Simulation summary

crystal  symmetry  case  theory  remark  result  experiment
PbS  #194  -  DFT-PBEsol  -  D_calc 7.630 g/cm3; average distance from each atom to its closest neighbor 2.969 Å; unit-cell edge length a 4.066 Å; cell length c 7.273 Å; d_min(Pb–any atom) 2.969 Å  PbS (galena, Fm-3m): density 7.6 g/cm³
AuGa2  #225  under an applied pressure of 10 GPa  DFT-r2SCAN  -  atomic volume 17.3 Å^3/atom  AuGa2 (Fm-3m) at ambient pressure: volume 18.57 Å³/atom (diffraction)
AlGaN2  #123  under biaxial strain of +2.4% in the (001) plane  PBEsol+D3  -  energy difference ΔE with respect to the unstrained lattice 13.21 meV/atom; mean biaxial stress (tension positive) 9.330 GPa  -
KLiTe  P4/nmm  at 4 GPa  DFT-PBEsol  doubtful  hole effective mass mh* harmonically averaged over directions 0.677 mₑ  -
In2AlP2As  P3m1  -  DFT-PBEsol  -  atomic volume 24.5 Å^3/atom  -
L12 Cu3Pd  -  under biaxial strain of +1.6% in the (001) plane, other dimensions fixed  WC  -  density of states N(E) averaged over approximately EF ± 0.2 eV 0.389 states/eV per atom  -
Zr2N2S  P-3m1  +2% biaxial strain in the (0001) plane, other dimensions held  DFT (LDA)  -  theoretical electronic band gap 0.52 eV  Zr2N2S (P63/mmc): optical gap 2.9 eV (film, nanostructure, 99 nm, ellipsometry)
PY  #225  -  PBEsol+SOC  -  density of states N(E) averaged over approximately EF ± 0.2 eV 0.113 states/eV per atom  -
Ge2TiZr  #166  -  PET-OMAD-S (machine-learned potential)  -  formation energy from the elements -0.67 eV/atom  -
rock-salt PbSe  -  -  WC  -  theoretical electronic band gap 0.17 eV  band gap 0.27 eV (halite)
BiKMg  #129  -  DFT (LDA)  -  atomic volume 31.8 Å^3/atom  -
zinc-blende AsIn  -  -  DFT-PBEsol  -  atomic volume 28.3 Å^3/atom  volume 27.79 Å³/atom (diffraction)
tetragonal H2Zr  -  under an applied pressure of 5 GPa  DFT (LDA)  -  density of states N(E) averaged over approximately EF ± 0.2 eV 0.174 states/eV per atom; average electron speed at the Fermi level 4.855 10⁵ m/s  -
rutile-type F2Zn  -  under biaxial strain of +3% in the (001) plane, other dimensions fixed  HSE06@PBE  -  theoretical electronic band gap 5.94 eV  unstrained F2Zn (P42/mnm): band gap 7.0 eV
GaN2Sc  #160  -  DFT-PBEsol  -  atomic volume 12.8 Å^3/atom  -
N2Rb  #139  -  MACE-MPA-0 (machine-learned potential)  -  bulk modulus B0 19 GPa  -
AlGaO3  #160  under biaxial strain of +1% in the (0001) plane, other dimensions fixed  PBE+D3(BJ)  -  average distance from each atom to its closest neighbor 1.869 Å; shortest bond length from Ga to its first coordination sphere 1.846 Å; first-shell Ga bond distance (max.) 1.849 Å  -
Co2Si2Zr  #139  under an applied pressure of 5 GPa  DFT-PBEsol  -  elastic stiffness c33 379.9 GPa; elastic stiffness c44 133.2 GPa; isotropic Poisson ratio (VRH) 0.261; isotropic aggregate VP 7.541 km s⁻¹; speed of sound (shear waves, polycrystal) 4.289 km s⁻¹; elastic-constant Debye temperature TD 606.2 K  -
CdO2Zn  #160  -  DFT-PBEsol  -  atomic volume 13.9 Å^3/atom  -
AsKZn  #187  -  AM05  -  hole effective mass mh* harmonically averaged over directions 0.151 mₑ  -
C2TiV  #166  -  MS2  doubtful: it includes the strain energy of another functional's geometry  formation energy from the elements -0.70 eV/atom  -
B2 AlCo  #221  -  SevenNet-0 (machine-learned potential)  -  atomic volume 11.6 Å^3/atom  -
rock-salt CNb  -  under biaxial strain of +0.8% in the (111) plane  PET-OMat-S (machine-learned potential)  -  energy difference ΔE with respect to the unstrained lattice 1.804 meV/atom; mean biaxial stress (tension positive) 3.289 GPa  -
zinc-blende SZn  #216  [001], [110] shear strain component = +4.5%  HSE06@PBE  -  theoretical smallest direct gap 3.256 eV  unstrained SZn (zincblende, F-43m): band gap 3.66 eV (300 K, direct)